SnGe3 (P3m1); GFN1-xTB (tight binding); mean atomic volume 26.1 A^3/atom
pyrite-type SnO2 (Pa-3); GGA-PBEsol; mean atomic volume 11.1 A^3/atom; vs experiment: SnO2 (P42/mnm): volume = 11.91 Å³/atom (diffraction)
WSeS (C2/m); MACE-MPA-0+D3(BJ) (machine-learned potential); mean atomic volume 19.3 A^3/atom
PbNbO₃ (Pm3̄m); DFT-LDA; mean atomic volume 12.9 A^3/atom
ordered AlAs₀.₂₅P₀.₇₅ (P4̄3m); RPBE; mean atomic volume 21.9 A^3/atom
Fe (Fm3̄m); MACE-MPA-0 (machine-learned potential); mean atomic volume 10.3 A^3/atom; vs experiment: volume = 11.58 Å³/atom (diffraction)
ordered In₀.₆Ga₀.₄P (I4̄m2); GFN1-xTB (tight binding); mean atomic volume 24.5 A^3/atom
AlBN2 (R3m); GGA-PBEsol; mean atomic volume 8.2 A^3/atom
Sr₂TiNbO₆ (Fm3̄m); GGA-PBE; mean atomic volume 12.8 A^3/atom
Zn₂PBr (R3m); PBE+D3(BJ); mean atomic volume 23.3 A^3/atom
ordered NiPS₁.₅Te₁.₅ (Cm); rev-vdW-DF2; mean atomic volume 22.2 A^3/atom
Ga3Al2As4P (Cm); GFN1-xTB (tight binding); mean atomic volume 22.8 A^3/atom
TaN (P6̄2m); GGA-PBEsol; mean atomic volume 11.2 A^3/atom; vs experiment: volume = 11.34 Å³/atom (diffraction)
ordered Na₀.₂₅Li₀.₇₅H (Pm3̄m); PET-MAD-S 1.6+D3(BJ) (machine-learned potential); mean atomic volume 9.2 A^3/atom
IrCo2Ni (P21/m); GGA-PBE; mean atomic volume 12.0 A^3/atom
ZrNCl (R-3m); SevenNet-l3i5+D3(BJ) (machine-learned potential); mean atomic volume 17.4 A^3/atom; vs experiment: volume = 17.29 Å³/atom (diffraction)
NaAlSSe (R3m); DFT-LDA; mean atomic volume 18.6 A^3/atom
La₃SeS₂ (Immm); GGA-PBE; mean atomic volume 26.4 A^3/atom
Y2Sc3In3N8 (Cmm2); GGA-PBE; mean atomic volume 12.9 A^3/atom
BaPbZrSnO₆ (F4̄3m); GGA-PBE; mean atomic volume 14.6 A^3/atom
ScSb₃Se₂Te₄ (Pm); PBE+D3(BJ); mean atomic volume 29.0 A^3/atom
ordered MgSn₀.₇₅Si₀.₂₅N₂ (P3m1); r²SCAN; mean atomic volume 13.1 A^3/atom
Ti₆CN₅ (C2/m); SevenNet-0 (machine-learned potential); mean atomic volume 9.7 A^3/atom
ordered Si₀.₆₂₅Ge₀.₃₇₅ (P4̄3m); DFT-LDA; mean atomic volume 20.3 A^3/atom